{"formula": "tetragonal HfTlAlBi2", "sg": "P-4m2, no. 115", "case": "Ge_Bi center, substituted fraction x = 1/10", "xc": "AM05", "electronic DOS in a window of about ±0.4 eV centered on the Fermi energy [states/eV per atom]": 0.638}
{"formula": "LiBC5", "case": "(010)-oriented film, ~12 Å thick ({10-10} of the parent hexagonal lattice), outermost C replaced by Ge", "xc": "LDA", "electronic DOS in a window of about ±0.2 eV centered on the Fermi energy [states/eV per atom]": 0.062}
{"formula": "monoclinic Pt2GeCO2", "sg": "Pc, no. 7", "xc": "PBEsol", "length of lattice vector a [Å]": 5.271, "lattice constant b [Å]": 5.412, "c lattice constant [Å]": 5.303}
{"formula": "tetragonal Al3Sn", "sg": "I4/mmm, no. 139", "case": "neutral v_Al center (site 1 of 2), Al-rich environment, 32 atoms per supercell", "xc": "PET-MAD-S 1.6 (machine-learned potential)", "formation enthalpy [eV]": -0.16}
{"formula": "orthorhombic Na2SrCdSb2", "sg": "Pmc2_1, no. 26", "case": "neutral v_Cd center, pure-element reservoirs, 24-atom supercell", "xc": "r2SCAN", "formation enthalpy [eV]": 1.98}
{"formula": "monoclinic Pt4NiPdSi3", "sg": "Pm, no. 6", "xc": "r2SCAN", "remark": "doubtful: it includes the strain energy of another functional's geometry", "alloy formation enthalpy from the Amm2 parent compounds Pt4Pd2Si3 and Pt4Ni2Si3 [meV per atom]": -7.963}
{"formula": "(110)-oriented rutile SnO2 surface", "sg": "P4_2/mnm, no. 136", "case": "6.8 Å slab", "measured": "SnO2 (P42/mnm): ionisation energy 8.6 eV", "xc": "TPSS", "IP [eV]": 7.78}
{"formula": "tetragonal NbAs", "sg": "I4_1md, no. 109", "measured": "volume 17.39 Å³/atom (diffraction)", "xc": "PBEsol", "V/N [Å^3/atom]": 17.2}
{"formula": "chalcopyrite CuTlSe2", "xc": "HSEsol", "computed band gap [eV]": 0.00}
{"formula": "rhombohedral In2SbBi", "sg": "R3m, no. 160", "xc": "PET-MAD-S 1.6+D3(BJ) (machine-learned potential)", "V/N [Å^3/atom]": 36.0}
{"formula": "alpha-SnO", "sg": "P4/nmm, no. 129", "case": "two-dimensional crystal, 3-layer slab", "xc": "LDA", "cleavage energy [J/m2]": 0.58}
{"formula": "tetragonal ordered W0.5Mo0.5O3", "sg": "P4mm, no. 99", "case": "vanadium at the molybdenum position, substituted fraction x = 1/4", "xc": "PBE", "substitution energy [eV]": 0.75}